trigonal Sc2InAl3N6 [P-3m1]; DFT-PBEsol; C13 94.47 GPa; C33 497.9 GPa; C44 136.6 GPa; Poisson's ratio (Hill) 0.226; polycrystalline longitudinal elastic wave velocity v_l 9.150 km/s; transverse acoustic velocity v_T in polycrystalline form 5.442 km/s
rhombohedral LaCl2Br [R-3m]; r2SCAN+D3(BJ); wavenumber of the lowest-lying optical phonon at the Brillouin zone centre (negative if imaginary) 41.33 cm⁻¹
monoclinic SrCu2GeS2Se2 [C2]; DFT-PBEsol (remark: without LO-TO splitting); highest-frequency Γ mode without LO–TO splitting 385 cm⁻¹
rhombohedral Nb2AlC [R-3m]; DFT-HSE06; wavenumber of the lowest-lying optical phonon at the Brillouin zone centre (negative if imaginary) 169.2 cm⁻¹
AgPdSn [Amm2], on the lattice of AgInSn; SCAN+rVV10; density of electronic states g(E) within roughly 0.2 eV on either side of the Fermi level 0.386 states/eV per atom; Fermi-surface average of v_F 7.551 10⁵ m/s
kesterite-type copper zinc tin sulfide, under biaxial strain of +2.4% in the (001) plane; DFT-r2SCAN; theoretical smallest direct gap 0.368 eV
ZnCN2 [I-42d], at 4 GPa; DFT-r2SCAN; average volume per atom 12.2 A^3/atom; vs observed: ZnCN2 (I-42d) at ambient pressure: volume = 13.16 Å³/atom (293 K, diffraction)
orthorhombic Mg2BiPO6 [Cmcm]; PBEsol+D3(BJ) (remark: doubtful: it includes the strain energy of another functional's geometry); enthalpy of formation -2.36 eV per atom